Simulation summary

| Crystal | Symmetry | Case | Theory | Remark | Result | experimental value |
|---|---|---|---|---|---|---|
| tetragonal V4SrNa2O12 | #125 | uniaxially strained by +3% along [110] | PBEsol | - | lattice constant a 10.67 Å; lattice constant c 4.947 Å; density 3.126 g/cm³; mean distance to the nearest neighbour 1.811 Å; shortest distance from V to its first shell of neighbours 1.650 Å; longest distance from V to its first shell of neighbours 1.803 Å | unstrained V4SrNa2O12 (P4/nbm): a = 10.634, c = 4.962 Å (powder diffraction) |
| orthorhombic V3CB2 | #38 | - | r2SCAN | - | density of states within about 0.4 eV of the Fermi level 0.548 states/eV per atom | - |
| orthorhombic SnIn3Cu2 | #38 | at a pressure of 3 GPa | r2SCAN | doubtful | shortest distance from Sn to its first shell of neighbours 2.889 Å | - |
| MgZn3O4 | P3m1 | - | PBEsol | - | theoretical band gap 0.97 eV | Mg0.25Zn0.75O (alloy, wurtzite, P63mc): band gap = 3.8 eV (film, 300 K, optical absorption) |